Calculated properties

Li₂Au₃Sn (space group C2/m, #12) / LDA (VWN) / calculated band gap: 0.00 eV
β-InGaO₃, (1 0 0) face, slab thickness = 12.7 Å / PBE+D3(BJ) / calculated band gap: 1.78 eV; vs expt.: bulk InGaO3 (β-Ga2O3 type, C2/m): band gap = 3.3 eV (approximate)
BAs (space group P6₃/mmc, #194), ultrathin sheet, 2-layer stack / DFT-LDA / calculated band gap: 0.18 eV; vs expt.: bulk BAs (F-43m): band gap = 1.8 eV (approximate value)
RuPb₂ (space group P4₂/mnm, #136), (1 0 0) face, slab thickness = 10.1 Å / PW91 / calculated band gap: 0.00 eV
ZrTiSi₂O₈ (space group P3, #143) / RPBE / calculated band gap: 3.99 eV
Ti₂ZrCN₂ (space group P3m1, #156), (112̄0) face, slab thickness = 4.6 Å / DFT (PBEsol) / calculated band gap: 0.00 eV
Ta₂Si (space group I4/mcm, #140), (1 0 1) face, slab thickness = 5.8 Å / DFT-LDA / calculated band gap: 0.00 eV; vs expt.: bulk Ta2Si (I4/mcm): band gap = 0 eV (metallic, no gap)
B4 ZnO, (101̄0) face, slab thickness = 11.2 Å / HSE06@PBE / calculated band gap: 2.57 eV; vs expt.: bulk ZnO (P63mc): band gap = 3.3 eV (298 K)
rocksalt RbCl (space group Fm3̄m, #225), (0 0 1) face, slab thickness = 13.1 Å / HSE06 hybrid DFT / calculated band gap: 5.99 eV; vs expt.: bulk RbCl (rocksalt, Fm-3m): band gap = 8.2 eV (80 K, direct, Γ15(3/2)-Γ1 interband threshold, optical absorption)
Ru₂CuAl₆ (space group C2/m, #12) / DFT (PBEsol) / calculated band gap: 0.00 eV
GaAlNP (space group R3m, #160) / WC / calculated band gap: 0.00 eV
ZrTiN₂O (space group Cc, #9) / HSE06 hybrid DFT / calculated band gap: 2.74 eV
TaNbTe₄Se₄ (space group P2, #3) / HSE06 hybrid DFT / calculated band gap: 0.00 eV
2H-PbI2 (space group P-3m1), sheet, 1 layer / r2SCAN+rVV10 / calculated band gap: 2.97 eV; vs expt.: bulk PbI2 (P-3m1): band gap = 2.34 eV (298 K)
MgCdZn₈Se₁₀ (space group Pm, #6) / r2SCAN+rVV10 / calculated band gap: 1.77 eV
MgSb₂ (space group P2₁/m, #11), (0 1 0) face, slab thickness = 10.1 Å / DFT (PBEsol) / calculated band gap: 0.00 eV
AgBiS₂ (space group R3̄m, #166), (112̄0) face, slab thickness = 6.0 Å / DFT (PBEsol) / calculated band gap: 0.00 eV; vs expt.: bulk AgBiS2 (cubic distorted rocksalt, Fm-3m): optical gap = 0.9 eV (bulk)
η-AuSn₄ (space group Ccce, #68), (0 0 1) face, slab thickness = 13.0 Å / RPBE / calculated band gap: 0.00 eV
Pb₄SeS₃ (space group Pm3̄m, #221) / LDA (VWN) / calculated band gap: 0.29 eV
epsilon-MoO₃ / DFT (PBE) / calculated band gap: 1.73 eV; vs expt.: MoO3 (orthorhombic layered, Pnma): band gap = 3.0 eV
MoSeTe (space group R3m, #160), ultrathin sheet, 2-layer stack / PBE+rVV10L / calculated band gap: 0.76 eV
TiPtSi (space group F4̄3m, #216) / HSEsol / calculated band gap: 1.67 eV
CoC₂N₂S₂ (space group C2/m, #12), ultrathin sheet, 2-layer stack / HSEsol / calculated band gap: 1.71 eV; vs expt.: bulk CoC2N2S2 (C2/m): band gap = 3.2 eV (powder, diffuse reflectance)
MgCd₂ZnTe₄ (space group Cm, #8), (0 1 0) face, slab thickness = 4.6 Å / PBE0@PBE / calculated band gap: 3.62 eV